DFT results

Task: estimate the PBEsol result for In4B3P7 in Imm2 (at 12 GPa).
Answer: volume per atom 16.5 Å3/atom

Task: estimate the r2SCAN result for Mo2CrRuN4 in P-3m1 (P-3m1 ordering, 18% unlike pairs).
Answer: volume per atom 9.5 Å3/atom

Task: estimate the rev-vdW-DF2 result for ordered ZrI0.5Cl0.5Br2 in Cm (Cm ordering, 33% unlike pairs) (remark: doubtful: it relaxed to a cell whose proportions differ from the given one's by over 8%).
Answer: volume per atom 31.4 Å3/atom

Task: estimate the SCAN+rVV10 result for Mg2RhAl3 in R-3m (at 10 GPa).
Answer: volume per atom 15.1 Å3/atom

Q: What does PBEsol give for ordered K2PtTe1.5Se0.5 in Cm ((100)-plane biaxial strain: +0.8%)?
A: The volume per atom is 30.8 Å3/atom.

Q: What does SCAN+rVV10 give for BaGa2Se2Te2 in Cccm?
A: The volume per atom is 32.2 Å3/atom.

Task: estimate the PET-OMat-S (machine-learned potential) result for V2CrMo in P4/mmm.
Answer: volume per atom 13.5 Å3/atom

Q: What does PBEsol give for In2GaBN4 in Amm2?
A: The volume per atom is 11.7 Å3/atom.

Measurements on Pu3Pb (Pm-3m) find a volume of 26.57 Å³/atom (diffraction).
Task: estimate the PBEsol result for Pu3Pb in P4mm.
Answer: volume per atom 24.5 Å3/atom

Task: estimate the r2SCAN result for Ni3AgCuAl3 in Pmm2.
Answer: volume per atom 12.8 Å3/atom

Q: What does PET-OMat-S (machine-learned potential) give for Nd2FeCoO6 in P4/mmm?
A: The volume per atom is 11.4 Å3/atom.

Task: estimate the MACE-MPA-0 (machine-learned potential) result for Sr2In6Si in P-3m1.
Answer: volume per atom 27.7 Å3/atom

Task: estimate the r2SCAN result for NbPdSi in Pnma ((010)-plane biaxial strain: -1.2%).
Answer: volume per atom 14.9 Å3/atom

Task: estimate the rev-vdW-DF2 result for Nb7Sn in I4/mmm.
Answer: volume per atom 18.6 Å3/atom

Task: estimate the rev-vdW-DF2 result for Pt3ZrTeSe7 in P3m1 (at 0.5 GPa).
Answer: volume per atom 22.2 Å3/atom

Q: What does PET-OMAD-S (machine-learned potential) give for TiVRh in P2/c ((001)-plane biaxial strain: +1.5%)?
A: The volume per atom is 14.2 Å3/atom.

Task: estimate the r2SCAN result for TiNi6P in P4/mmm.
Answer: volume per atom 10.9 Å3/atom

Measurements on unstrained Fe3Ga (Pm-3m) find a volume of 12.45 Å³/atom (diffraction).
Q: What does CHGNet 0.3.0 (machine-learned potential) give for D019 Fe3Ga in P63/mmc (-1% biaxial strain in the (0001) plane)?
A: The volume per atom is 11.9 Å3/atom.

Q: What does r2SCAN give for Ru2CoNiAl4 in P4mm?
A: The volume per atom is 12.5 Å3/atom.

Experimentally, CaGe2O5 (P1) has a volume of 11.28 Å³/atom (diffraction).
Task: estimate the rigid-ion Morse (force field) result for titanite-type CaGe2O5 in C2/c.
Answer: volume per atom 11.8 Å3/atom

Task: estimate the vdW-DF2 result for ordered Cs0.5Na0.5MgP in P4mm.
Answer: volume per atom 28.5 Å3/atom

Q: What does SevenNet-0 (machine-learned potential) give for LaCoNiGa5 in C2/c?
A: The volume per atom is 17.1 Å3/atom.

Q: What does r2SCAN give for CrFeIr2 in Pmmm ((001)-plane biaxial strain: +2%) (remark: doubtful)?
A: The volume per atom is 14.0 Å3/atom.

Task: estimate the HSE06 result for Sc5Cu4Al in P4/mmm.
Answer: volume per atom 17.8 Å3/atom

Q: What does HSE06 give for B2 TiAl in Pm-3m?
A: The volume per atom is 15.8 Å3/atom.

Q: What does LDA give for MnRuGe in P6_3/mmc?
A: The volume per atom is 12.8 Å3/atom.

Experiment gives ZnGeAs2 (I-42d) a volume of 22.40 Å³/atom (diffraction).
Q: What does PET-OMAD-S (machine-learned potential) give for ZnGeAs2 in R3m?
A: The volume per atom is 22.6 Å3/atom.

Q: What does r2SCAN+D3(BJ) give for C3H5ClN2Se in P2_1/c?
A: The volume per atom is 12.7 Å3/atom.

Q: What does PET-OMAD-S (machine-learned potential) give for Cu6Sn in R-3m?
A: The volume per atom is 12.8 Å3/atom.

Q: What does SevenNet-l3i5 (machine-learned potential) give for ordered MgAs0.5Sb1.5 in Cmc2_1?
A: The volume per atom is 33.5 Å3/atom.

Q: What does HSEsol give for Ti3Ga3Al2 in Pmmm?
A: The volume per atom is 15.2 Å3/atom.

Q: What does PET-OMAD-S (machine-learned potential) give for NiPtBi3 in P21/m (+1.5% uniaxial strain along [001])?
A: The volume per atom is 23.0 Å3/atom.